Simulation summary

Q: What does r2SCAN give for antifluorite Mg2Sn (Fm-3m) (+3% biaxial strain in the (001) plane) (remark: without LO-TO splitting)?
A: The top zone-centre optical mode is 231 cm^-1.
Experiment gives unstrained Mg2Sn (antifluorite, Fm-3m) a highest zone-centre phonon of 221 cm⁻¹ (ceramic, 300 K, Raman spectroscopy).

Task: estimate the GW (G0W0@PBE) result for rock-salt KCl (Fm-3m).
Answer: calculated electronic band gap 8.16 eV
As measured, KCl (Fm-3m) has a band gap of 8.5 eV (rock-salt, approximate).

Q: What does PBEsol give for ZnTe (R3m)?
A: The GH is 24.43 GPa, the VRH Young's modulus is 63.18 GPa, the E − EWZ is -4.70 meV/atom, the polycrystalline Poisson's ratio ν (Hill average) is 0.293, the polycrystalline P-wave velocity is 3.816 km s⁻¹ and the polycrystalline shear wave velocity is 2.064 km s⁻¹.
In experiments on ZnTe (F-43m), the shear modulus is 23.5 GPa, the Young's modulus is 60 GPa (polycrystal, 298 K), the Poisson's ratio is 0.3 and the longitudinal speed of sound is 3.8 km/s (298 K).

Task: estimate the PBEsol result for tetragonal Bi2LuO4I (P4/mmm, #123).
Answer: softest optical mode frequency at q = 0 (negative if unstable) 58.59 cm^-1, mean phonon thermal conductivity κph at a temperature of 300 K 4.932 W/mK, κL perpendicular to c at 300 K 6.825 W/mK, c-axis lattice thermal conductivity at 300 K 1.145 W/mK and Tr(κL)/3 at 300 K with zero isotopic mass variance 4.933 W/mK

Q: What does PBEsol give for Cs2AgInCl6 double perovskite (Fm-3m) (on the lattice of Cs2AgBiCl6) (remark: without LO-TO splitting)?
A: The top zone-centre optical mode is 242 cm^-1.
Experimentally, unstrained Cs2AgInCl6 (Fm-3m) has a highest zone-centre phonon of 298 cm⁻¹ (powder, Raman spectroscopy).

Q: What does r2SCAN give for cubic ordered Mg0.75Cd0.25Te (P-43m, #215)?
A: The volume per atom is 34.1 Å3/atom.

Q: What does PBEsol give for löllingite (FeAs2)?
A: The calculated electronic band gap is 0.22 eV.
As measured, it has a band gap of 0.2 eV (marcasite, single crystal, electrical resistivity).

Q: What does r2SCAN give for B1 ZrN (pressure: 4 GPa)?
A: The volume per atom is 11.9 Å3/atom.
Measurements on ZrN (Fm-3m) at ambient pressure find a volume of 11.99 Å³/atom (diffraction).

Q: What does HSE06@PBE give for tetragonal ordered Ga0.25Al0.75N (I-42m, #121)?
A: The calculated electronic band gap is 4.66 eV.
In the lab, Ga0.25Al0.75N (alloy, wurtzite, P63mc) shows a band gap of 5.25 eV (film, 300 K, deep-UV photoluminescence).

Q: What does PET-OMat-S (machine-learned potential) give for Si2CSn (Fmm2) (+2% uniaxial strain along [001])?
A: The E_strain is 3.541 meV/atom and the σ (uniaxial, tension positive) is 3.049 GPa.

Task: estimate the PBEsol result for trigonal InBPSb (P3m1, #156).
Answer: softest optical mode frequency at q = 0 (negative if unstable) 54.30 cm^-1

Q: What does LDA give for L12 Al3Hf (remark: without LO-TO splitting)?
A: The top zone-centre optical mode is 324 cm^-1.

Q: What does PBEsol give for tetragonal Co2IrTa (P4/mmm, #123)?
A: The density is 16.07 g/cm^3, the mean nearest-neighbour distance is 2.612 Å, the lattice constant a is 3.720 Å, the cell parameter along the c axis is 3.668 Å and the mean bond length between the Ir site and its 12 nearest neighbours is 2.618 Å.

Q: What does HSE06@PBE give for InAlPAs (P3m1) (+2.4% biaxial strain in the (0001) plane)?
A: The calculated electronic band gap is 1.74 eV.

Task: estimate the PBEsol result for BGaP2 (R3m).
Answer: bulk modulus 112 GPa

Q: What does PBE give for hcp Re ((0001) biaxial strain, ε = -1.2%) (remark: without LO-TO splitting)?
A: The top zone-centre optical mode is 116 cm^-1.

Task: estimate the PBE result for NaCl-type ScSe.
Answer: volume per atom 20.5 Å3/atom
Experiment gives ScSe (Fm-3m) a volume of 20.09 Å³/atom (diffraction).

Q: What does PBE give for GaCu2 (I4/mmm) (on the lattice of ScCu2)?
A: The density of states within about 0.2 eV of the Fermi energy is 0.326 states/eV per atom and the Fermi velocity averaged over the Fermi surface is 10.01 10⁵ m/s.

Task: estimate the PBEsol result for hexagonal InTi2B (P63/mmc, #194) (with the lattice vectors of Ti2InC).
Answer: ρph(300 K) in the ab plane 14.48 μΩ-cm, c-axis ρe-ph at 300 K 70.05 μΩ-cm, λ 0.335 and electron mean free path at 300 K 6.311 nm

Q: What does LDA give for rhombohedral ordered GaP0.5As0.5 (R-3m, #166) (with the lattice vectors of Al2PAs)?
A: The density of states within about 0.2 eV of the Fermi energy is 0.446 states/eV per atom and the Fermi velocity averaged over the Fermi surface is 8.539 10⁵ m/s.

Q: What does PBE give for cubic Pb2Si (Fm-3m, #225)?
A: The volume per atom is 29.9 Å3/atom.

Task: estimate the PET-OMAD-S (machine-learned potential) result for pyrite-type OsS2 (Pa-3, #205).
Answer: volume per atom 14.6 Å3/atom
When it is measured, the volume is 14.79 Å³/atom (diffraction).

Q: What does LDA give for Pt3Ga (I4/mcm)?
A: The density of states within about 0.4 eV of the Fermi energy is 0.540 states/eV per atom.

Task: estimate the LAK result for cubic GaPtLi2 (F-43m, #216).
Answer: volume per atom 14.0 Å3/atom
Experiment gives it a volume of 13.97 Å³/atom (diffraction).

Task: estimate the EAM (force field) result for α-Zr (P63/mmc).
Answer: softest optical mode frequency at q = 0 (negative if unstable) 86.94 cm^-1

Task: estimate the SevenNet-0 (machine-learned potential) result for HfVB2 (P4/mmm).
Answer: bulk modulus 207 GPa

Task: estimate the LDA result for hexagonal InGaO3 (P63/mmc) (+1.6% uniaxial strain along [0001]).
Answer: calculated smallest valence-to-conduction band gap at the same k-point 1.653 eV
As measured, unstrained InGaO3 (β-Ga2O3 type, C2/m) has a band gap of 3.3 eV (approximate).

Task: estimate the LDA result for tetragonal RhAgSc2 (P4/mmm, #123).
Answer: density of states within about 0.4 eV of the Fermi energy 0.698 states/eV per atom and enthalpy of mixing ΔH_mix from the Pm-3m end members ScRh and ScAg 52.79 meV/atom

Task: estimate the LDA result for cubic ordered Cd0.25Hg0.75Te (P-43m, #215).
Answer: volume per atom 33.5 Å3/atom

Q: What does AM05 give for hexagonal CdSe (P63/mmc, #194)?
A: The enthalpy of formation is -0.47 eV per atom.
When CdSe (hexagonal, P63mc) is measured, the formation enthalpy is -144.8 kJ/mol, or -0.7504 eV/atom (298 K).

Q: What does PBEsol give for L12 Al3Sc (Pm-3m, #221) ((110) biaxial strain, ε = -4.5%)?
A: The density is 3.306 g/cm^3, the mean nearest-neighbour distance is 2.750 Å, the shortest Al–neighbor distance in the first coordination shell is 2.750 Å, the longest Al–neighbour distance in the first coordination sphere is 2.957 Å and the strain perpendicular to the (110) plane is 2.704 %.
As measured, unstrained Al3Sc (Pm-3m) has a density of 3.032 g/cm³ (X-ray density).

Task: estimate the PBEsol result for zinc-blende ZnO (pressure: 8 GPa).
Answer: calculated electronic band gap 0.64 eV
When ZnO (zinc blende, F-43m) at ambient pressure is measured, the band gap is 3.27 eV.